| Formula | Symmetry | Case | measured | Method | Remark | Result |
|---|---|---|---|---|---|---|
| tetragonal TiPbO$_3$ | - | Pb-site Si, 1 in 8 | - | HSE06 hybrid DFT | doubtful | calculated largest gap near E$_F$ 1.668 eV |
| antiperovskite SnSr$_3$O | Pm$\bar{3}$m | - | - | SOGGA11 | - | calculated largest gap near E$_F$ 0.371 eV; calculated HOMO-LUMO gap 0.371 eV |
| monoclinic Sr$_2$SiS$_4$ | P2$_1$/m | S-site O (site 2 of 3), 1 in 16 | undoped Sr2SiS4 (monoclinic P21/m): band gap 4.35 eV (powder, diffuse reflectance) | DFT-LDA | - | calculated largest gap near E$_F$ 2.902 eV; calculated HOMO-LUMO gap 2.902 eV |
| orthorhombic ordered K$_{0.5}$Na$_{0.5}$BiTi$_2$O$_6$ | Amm2 | Bi-site Ge (site 2 of 2), 1 in 4 | - | vdW-DF-cx | doubtful | calculated largest gap near E$_F$ 0.692 eV |
| rhombohedral GaIn$_2$N$_3$ | R3 | - | - | r2SCAN+rVV10 | - | calculated largest gap near E$_F$ 0.454 eV; calculated HOMO-LUMO gap 0.454 eV |
| Mg3ZnSe4 | P-43m | Te substituting for Se, 25% Te | - | SOGGA | - | calculated largest gap near E$_F$ 1.659 eV; calculated HOMO-LUMO gap 1.659 eV |
| monoclinic Ag$_2$ThNa$_2$Se$_4$ | C2/m | Na-site K, 1 in 8 | - | HSE06 hybrid DFT | - | calculated largest gap near E$_F$ 2.012 eV; calculated HOMO-LUMO gap 2.012 eV |
| trigonal ThNa$_2$F$_6$ | P321 | neutral interstitial H, 27-atom cell | - | r2SCAN meta-GGA | - | calculated largest gap near E$_F$ 7.419 eV; calculated HOMO-LUMO gap 0.026 eV |